Simulation summary

crystal; symmetry; case; functional; mean atomic volume [Å³/atom]; experiment
LuNb₂B₄ (lutetium niobium boride); Immm, #71; -; r2SCAN meta-GGA; 11; -
Pb₂La₄ICl₂; P3̄m1, #164; -; rev-vdW-DF2; 34; -
SrC2O2N2; R3c; -; r2SCAN meta-GGA; 12; volume = 12.28 Å³/atom (diffraction)
Na₂MgIn intermetallic; F4̄3m, #216; -; r2SCAN meta-GGA; 25; -
SmAuGa₃ intermetallic; I4mm, #107; -; r2SCAN meta-GGA; 20; -
AuIn₃O₆ (gold indium oxide); P1̄, #2; -; HSE06 hybrid DFT; 12; -
Bi₆CoO₁₂ (bismuth cobalt oxide); P1̄, #2; -; r2SCAN meta-GGA; 15; -
Sc₂Fe₂Si₂C; C2/m, #12; -; r2SCAN meta-GGA; 14; -
ordered Ba₀.₂₅Sr₀.₇₅ZrO₃; P4/mmm, #123; -; r2SCANh; 14; -
LaCuOTe (lanthanum copper oxytelluride); P4/nmm, #129; -; HSE06 hybrid DFT; 21; -
Dy₄MgS₇ (dysprosium magnesium sulfide); Cm, #8; -; r2SCAN+rVV10; 22; -
α-dilithium oxide; -; -; r2SCAN+rVV10; 8; volume = 8.18 Å³/atom (diffraction)
NiNb₃S₆ (nickel niobium sulfide); P6₃22, #182; -; r2SCAN meta-GGA; 17; volume = 17.12 Å³/atom (diffraction)
brownmillerite-type Sr₂Fe₂O₅; Ima2, #46; -; r2SCAN+U+rVV10; 13; volume = 13.57 Å³/atom (diffraction)
Ti₃C₂ (titanium carbide); R3̄m, #166; -; r2SCAN meta-GGA; 12; -
Sr₄LaTe₅ (strontium lanthanum telluride); I4/mmm, #139; -; r2SCAN+rVV10; 36; -
Ca₂ZnTe₂S; Cmc2₁, #36; -; HSE06 hybrid DFT; 29; -
AgAl3As2Te2; P-4m2; -; r2SCAN+rVV10; 26; -
Ca₂Hf₃O₈ (calcium hafnium oxide); C2/m, #12; -; r2SCAN meta-GGA; 14; -
IrVO₅ (iridium vanadium oxide); Pnma, #62; -; r2SCAN+U; 13; -
HfTi₂N₃ (hafnium titanium nitride); Immm, #71; -; DFT (PBEsol); 10; -
In₂BiTe (indium bismuth telluride); P3̄m1, #164; no spin; r2SCAN+rVV10; 37; -
BaNiOsO₆ (barium nickel osmium oxide); P312, #149; -; r2SCAN meta-GGA; 15; -
Ra₂Al intermetallic; C2/m, #12; -; optB86b-vdW; 48; -